First-principles data

[DFT-PBEsol] CuInSSe (space group Cc): polycrystalline shear modulus in the Voigt-Reuss-Hill approximation = 24.61 GPa, VRH-averaged elastic modulus E = 66.00 GPa, highest zone-center phonon frequency of the computed cell = 306.8 cm^-1, Voigt-Reuss-Hill Poisson ratio ν_VRH = 0.341, longitudinal sound speed in the polycrystalline material = 4.355 km/s, aggregate shear-wave velocity VS = 2.139 km/s
[DFT-PBEsol] α-Li3BN2, pressure: 15 GPa: V/N = 7.9 Å³/atom [experiment: Li3BN2 (P42/mnm) at ambient pressure: volume 9.45 Å³/atom (diffraction)]
[hybrid DFT (HSE06)] hexagonal MgPdGa (space group #187): wavenumber of the lowest-lying optical phonon at the Brillouin zone centre (negative if imaginary) = 76.57 cm^-1
[DFT (r2SCAN)] monoclinic Sc6Bi2SbS3 (space group #12) (remark: without LO-TO splitting): ω_max(Γ) = 296 cm^-1
[DFT (LDA)] BaCaS2 (space group P63/mmc): V/N = 25.7 Å³/atom
[r²SCAN+SOC] tetragonal HfTaRh6 (space group #123): heat of formation = -0.72 eV atom⁻¹
[DFT (r2SCAN)] Mg2LiTlSe4 (space group Cm): V/N = 26.8 Å³/atom
[DFT-PBEsol] TiNbCoSi2 (space group I-4m2), at 5 GPa: mean density of states in a window of roughly ±0.2 eV centred on EF = 0.889 states/eV per atom, near-EF spin polarization = 8.20 %, largest on-site spin moment = 1.006 μ_B